Computed values

Q: What does DFT (r2SCAN) give for RbHO [Cmc2₁]?
A: The volume is 15.7 Å³/atom.

Task: estimate the MS2 result for HfRu₃B [Pm3̄m].
Answer: volume 13.5 Å³/atom

In experiments on unstrained ZrO2 (P42/nmc), the volume is 11.16 Å³/atom (diffraction).
Q: What does MS-B86bl give for ZrO₂ (zirconia) [P4₂/nmc] (+2% uniaxial strain along [001])?
A: The volume is 11.7 Å³/atom.

Q: What does DFT (LDA) give for ZrTeS₄ [P2/m] (+5.4% shear strain between [100] and [010])?
A: The lowest optical phonon at the zone centre (negative if imaginary) is 55.20 cm⁻¹.

Q: What does GFN1-xTB (tight binding) give for Zr3SSe5 [P3m1] (remark: doubtful: it relaxed to a cell whose proportions differ from the given one's by over 8%)?
A: The lowest optical phonon at the zone centre (negative if imaginary) is 18.71 cm⁻¹.

Task: estimate the DFT (PBEsol) result for AgCu2PSe4 [I-42m].
Answer: energy of formation -0.12 eV/atom

Q: What does DFT (PBEsol) give for MoV2B6 [P6/mmm]?
A: The bulk modulus is 309 GPa.

Task: estimate the hybrid DFT (HSE06) result for Ta₃Pd₂Zn [P4mm].
Answer: density of states within about 0.2 eV of the Fermi level 0.648 states/eV per atom